DFT results

compound	symmetry	system	method	remark	computed band gap [eV]	measured
BaInAs	P3m1	on the lattice of BaInSb	DFT-PBEsol	-	0.47	-
Sr2SnO4 (strontium tin oxide)	Cmce	at 2.5 GPa	r²SCANh+SOC	-	4.78	Sr2SnO4 (Cmce) at ambient pressure: optical gap = 4.6 eV (roughly, at an unstated temperature, by optical absorption)
Al3AsSb2	P3m1	at 0.5 GPa	DFT-HSE06	-	1.13	-
Cd2SeTe	I-42d	-	PBE0	-	2.00	-
Tl3In2Cl2Br3	Cm	+1.2% biaxial strain in the (001) plane	MVS	-	1.98	-
MgTa2O6	P42/mnm	-1.6% uniaxial strain along [110]	DFT-HSE06	-	4.50	unstrained MgTa2O6 (P42/mnm): band gap = 4.28 eV (absorption edge in optical transmission)
In5Ga2P5As2	R3m	at 3 GPa	DD-RSH-CAM	-	1.09	-
Heusler MnCo2Sn	-	-	HSE12s	-	0.00	-
TiBiSe2	P-6m2	-	rSCAN	-	0.00	-
Zr3SnO8 (zirconium tin oxide)	I-42m	-	MS-PBEl	-	3.97	-
BaPdNiAl	R3m	-	r²SCAN+rVV10	-	0.00	-
Ba2ZrHfO6 (barium zirconium hafnium oxide)	P4/mmm	-	vdW-DF3-opt2	-	3.32	-
Ti2WZn intermetallic	Fm-3m	-	DFT-HSE06	-	0.00	-
Zr2VMo2 intermetallic	R-3m	-	HISS	-	0.00	-
RbScS2 (rubidium scandium sulfide)	P6_3/mmc	-	DD-RSH-CAM+SOC	-	3.52	-
Cu3TaS3Te	R3m	+2.25% shear strain between [0001] and [1-100]	evGW0@PBEsol	doubtful: the step to a band edge, which was taken from another method's bands, may not hold here	2.64	-
half-Heusler YNiSb	-	-	MVS	-	0.41	-
MgSr2Al7 intermetallic	P-4m2	-	HISS	-	0.00	-
TiZrCN	R3m	on the lattice of HfZrCN	OFR2	-	0.00	-
MgHgZn2Te2Se2	C2	-	DD-r²SCANH	-	2.09	-
Ba5V4O15 (barium vanadium oxide)	P-3m1	on the lattice of Ba5Nb4O15	r²SCAN+D3(BJ)	-	1.62	-
K2SnCl2I4	C2/m	-	HLE16	-	1.13	-
Sr2AlTaO6 (strontium aluminum tantalum oxide)	R-3	on the lattice of Ca2AlTaO6	DFT-HSE06	-	5.37	-
HgTl2PbBr4 (mercury thallium lead bromide)	C2/m	-	HISS+SOC	-	2.32	-